Calculated properties

We ran r²SCAN on rubidium nitride (RbN2) [Immm, No. 71] and found that its energy of formation is -0.20 eV/atom. We ran GW (G0W0 from HSE06) on tetragonal arsenic pentoxide (start: HSE06) and found that its theoretical band gap is 5.14 eV. We ran r²SCAN on TaSiO4 [Pmma, No. 51] and found that its density is 6.02 g/cm³, its energy above competing phases is 185 meV/atom, its cohesive energy is 6.78 eV/atom and its states at Fermi level is 0.08 per eV per atom. When the Sc-Ti-Mn compound ScTi3Mn8 [R3m, No. 160] is calculated with r²SCAN, the energy of formation is -0.09 eV/atom. When indium aluminum oxide (InAlO3) [P63/mmc, No. 194] is calculated with the learned potential PET-MAD, at its own relaxed structure and not DFT's, the volume in a learned potential, at its own relaxed structure is 10.87 Å³ per atom, the formation energy in a learned potential, at its own relaxed structures is -2.553 eV per atom and the energy above rivals in a learned potential, at its own relaxed structures is 27 meV per atom. When the (001) surface of Ti3W5Ru2 [P4/mmm] is calculated with r²SCAN, the surface energy is 2.91 J/m2. When TiTaO3 [C2] is calculated with r2SCAN+U, the theoretical least direct gap is 0.50 eV. When α-Bi2O3 [P21/c] is calculated with r²SCAN, the density is 9.27 g/cm³, the energy above competing phases is -44 meV/atom and the cohesive energy is 3.90 eV/atom. Measurements on it find a density of 9.33 g/cm³ (296.45 K) and a cohesive energy of 1735.6 kJ/mol (298 K, enthalpy of atomisation at 298.15 K). We ran r2SCAN+rVV10 on tantalum niobium selenide (TaNb2Se5) [P21/c, No. 14] and found that its density is 7.42 g/cm³, its energy above competing phases is -2 meV/atom, its cohesive energy is 5.43 eV/atom and its states at Fermi level is 0.39 per eV per atom. We ran r²SCAN on iron nitride (Fe5N) [P2/m, No. 10] and found that its density is 7.33 g/cm³, its energy above competing phases is 18 meV/atom, its cohesive energy is 4.74 eV/atom and its states at Fermi level is 0.46 per eV per atom. When BaSO4 (barium sulfate) [I-42m, No. 121] is calculated with r²SCAN, the volume is 16.6 Å³/atom. As measured, BaSO4 (Pnma) has a volume of 14.44 Å³/atom (diffraction). We ran r2SCAN+U+rVV10 on CuFeO(OH)F2 [P1, No. 1] and found that its shear modulus is 57 GPa and its Young's modulus is 149 GPa. We ran r²SCAN on silver zinc ruthenium oxide (Ag2ZnRuO4) [P-1, No. 2] and found that its volume is 12.5 Å³/atom. We ran r2SCAN+rVV10 on magnesium tin antimonide (MgSn2Sb2) [R-3m, No. 166] and found that its density is 6.00 g/cm³, its energy above competing phases is 42 meV/atom, its cohesive energy is 3.00 eV/atom and its states at Fermi level is 0.22 per eV per atom. We ran r²SCAN on gold aluminum tungsten oxide (AuAlWO6) [C2/m, No. 12] and found that its theoretical band gap is 1.70 eV. We ran r²SCAN on barium gold niobium sulfide (BaAu2NbS4) [P-1, No. 2] and found that its largest atomic moment is 0.31 μB, its magnetisation is 0.00 T and its lead of parallel spins over the best other order is -27 meV per magnetic atom. When copper magnesium vanadium oxide (CuMgV2O6) [P21/c, No. 14] is calculated with r2SCAN+U (remark: the magnetic order is undecided), the net moment is 0.10 μB/atom. We ran r²SCAN on the (100) surface of manganese iron gallium nitride (Mn2Fe5GaN8) [I-4m2, No. 119] and found that its surface energy is 1.54 J/m2. When CuSiO3 (copper metasilicate) [Pmma, No. 51] is calculated with r2SCAN+U+rVV10, the net moment is 0.00 μB/atom. We ran r2SCAN+rVV10 on titanium niobium phosphide (Ti3NbP5) [R3m, No. 160] and found that its volume is 16.3 Å³/atom. When CoPd5Pb3BiSe4 [P1, No. 1] is calculated with r²SCAN (remark: the magnetic order is undecided), the largest atomic moment is 1.73 μB, the magnetisation is 0.07 T, the size of the spin polarisation at Fermi level is 13 % and the lead of parallel spins over the best other order is 0.4 meV per magnetic atom. When BaCaB4C4 [P4/nbm, No. 125] is calculated with derived from diffusion Monte Carlo on cohesion (with LDA's fixed nodes) and from the RPA on formation and cohesion (on r2SCAN's orbitals), the shortfall of the RPA's cohesive energy is 0.45 eV per atom. When dysprosium zirconium nitride (DyZr3N2) [R-3m, No. 166] (no spin) is calculated with r²SCAN, the volume is 17.0 Å³/atom. We ran r²SCAN on zirconium vanadium silicide (ZrVSi) [P4/nmm, No. 129] and found that its density is 5.78 g/cm³, its cohesive energy is 5.82 eV/atom and its states at Fermi level is 0.431 per eV per atom. When copper rhodium oxide (CuRhO3) [P-1, No. 2] is calculated with r2SCAN+U+rVV10, the bulk modulus is 178 GPa. We ran r2SCAN+rVV10 on LaSi3As5 [P21] and found that its volume is 23.1 Å³/atom. When the (118) surface of Cr3Mn2 [I4/mmm] is calculated with r2SCAN+rVV10, the work function is 3.86 eV. When the Hf-Mo-Fe-Al compound HfMoFe5Al3 [C2/m, No. 12] is calculated with r²SCAN, the theoretical band gap is 0.00 eV. When niobium palladium carbide (Nb3Pd4C3) [P4/nmm, No. 129] is calculated with r²SCAN, the volume is 13.0 Å³/atom. When indium gallium antimonide (InGaSb4) [P3m1, No. 156] is calculated with r2SCAN+rVV10, the density is 5.97 g/cm³, the energy above competing phases is 29 meV/atom, the cohesive energy is 2.92 eV/atom and the states at Fermi level is 0.12 per eV per atom. We ran r²SCAN on NaFe4N4 [P-3m1] and found that its energy of formation is -0.15 eV/atom. We ran r²SCAN on chalcopyrite-type CuPN2 and found that its energy of formation is -0.27 eV/atom.